DFT results

crystal & space group & case & theory & remark & result & measured \\
\hline
zirconium tin carbide (Zr₅Sn₃C) & P6₃/mcm & Vac_Zr[0] defect (8-fold site), calculated in a cell of 36 atoms & r2SCAN+SOC & doubtful: the average over energy may be far from the value at the Fermi level itself, and can even change the other way & density of states within about 0.4 eV of the Fermi energy 0.522 states/eV per atom & - \\
Ba3Cu3Si2 & R-3m & neutral Ba vacancy (14-fold site), 32-atom cell & TASK & - & density of states within about 0.4 eV of the Fermi energy 0.291 states/eV per atom & - \\
Sr-Ca-Mg compound SrCa₂Mg₉ & R3̄m & Sr_Mg[0] defect (site 2 of 3), calculated in a cell of 48 atoms & HISS & - & density of states within about 0.4 eV of the Fermi energy 0.491 states/eV per atom & - \\
CaYSeS & R3m & neutral Y interstitial, 28-atom cell & LDA & - & density of states within about 0.4 eV of the Fermi energy 0.352 states/eV per atom & - \\
Y-Zn-Sn compound Y₄Zn₃Sn & R3̄m & Cd_Sn defect, x_Cd = 25% & AM05 & - & density of states within about 0.4 eV of the Fermi energy 0.764 states/eV per atom & - \\
tantalum niobium molybdenum carbide (TaNbMo₂C₄) & Cm & - & MS-B86bl & - & density of states within about 0.4 eV of the Fermi energy 0.524 states/eV per atom & - \\
BaMnFeAs2 & I-4m2 & Cu substituting for Mn, 1 in 5 & r2SCAN+rVV10 & - & density of states within about 0.4 eV of the Fermi energy 0.572 states/eV per atom; spin polarisation near the Fermi level -10.88 %; net spin magnetisation per cell 32.41 μ_B; largest on-site spin moment 3.907 μ_B & - \\
VMo3 & Fm-3m & - & rev-vdW-DF2 & - & density of states within about 0.4 eV of the Fermi energy 0.569 states/eV per atom & - \\
titanium telluride (TiTe₂) & P6₃mc & As_Te defect (site 1 of 2), 1 out of 16 & HSE06+D3(BJ) & - & density of states within about 0.4 eV of the Fermi energy 0.247 states/eV per atom & - \\
Ti₆CSb₂ & P6̄2m & - & PBEsol & - & density of states within about 0.4 eV of the Fermi energy 0.885 states/eV per atom & - \\
ytterbium manganese germanide (YbMn₂Ge₂) & I4/mmm & - & r2SCAN-L & 4f moments left out & density of states within about 0.4 eV of the Fermi energy 0.546 states/eV per atom; spin polarisation near the Fermi level -27.99 %; largest on-site spin moment 2.397 μ_B & ordered moment 3.03 μB (for Mn, at 10 K, by neutron diffraction, on a powder) \\
strontium magnesium copper silicide (SrMgCu₂Si₂) & P3̄m1 & Hᵢ[0] defect, calculated in a cell of 24 atoms & HISS & - & density of states within about 0.4 eV of the Fermi energy 0.289 states/eV per atom & - \\
vanadium tungsten aluminum carbide (V₃WAl₂C₂) & P3m1 & Va_W[0] defect, calculated in a cell of 32 atoms & HSE06 & - & density of states within about 0.4 eV of the Fermi energy 0.377 states/eV per atom & - \\
tantalum niobium carbide (Ta₄Nb₂C₅) & C2/m & - & BEEF-vdW & - & density of states within about 0.4 eV of the Fermi energy 0.351 states/eV per atom & - \\
MgRuAs & Pnma & - & r2SCAN-L & - & density of states within about 0.4 eV of the Fermi energy 0.446 states/eV per atom & - \\
Y-Sc compound YSc₄ & I4/mmm & Vac_Y[0] defect, calculated in a cell of 25 atoms & HISS & - & density of states within about 0.4 eV of the Fermi energy 1.342 states/eV per atom & - \\
Ru-Al compound Ru₅Al₆ & C2/m & - & HISS & - & density of states within about 0.4 eV of the Fermi energy 0.380 states/eV per atom & - \\
ZrSiP₂ & Pm & Sn_Si defect, x_Sn = 25% & r2SCAN+SOC & - & density of states within about 0.4 eV of the Fermi energy 0.071 states/eV per atom & - \\
Ni-Au-Cu-Sn compound Ni₂Au₃CuSn₆ & P3̄1m & Zn_Au defect (next to 2 Ni and 6 Sn), 1 out of 9 & r2SCAN+SOC & - & density of states within about 0.4 eV of the Fermi energy 0.379 states/eV per atom & - \\
PtIn2 & Fm-3m & Au substituting for In, 1 in 16 & PBEsol & - & density of states within about 0.4 eV of the Fermi energy 0.389 states/eV per atom & - \\
Mg-Sc-Ag compound Mg₂Sc₃Ag₃ & P1̄ & - & HISS & - & density of states within about 0.4 eV of the Fermi energy 0.500 states/eV per atom & - \\
MoAl5 & P6322 & Zr substituting for Mo, 1 in 8 & r2SCAN & - & density of states within about 0.4 eV of the Fermi energy 0.222 states/eV per atom & - \\
Sn5Ge4Si & Cm & - & OFR2 & - & density of states within about 0.4 eV of the Fermi energy 0.075 states/eV per atom & - \\
Nb-W-Co compound Nb₂WCo₉ & P4/mmm & Ta_Nb defect, 1 out of 8 & r2SCAN & - & density of states within about 0.4 eV of the Fermi energy 0.784 states/eV per atom & - \\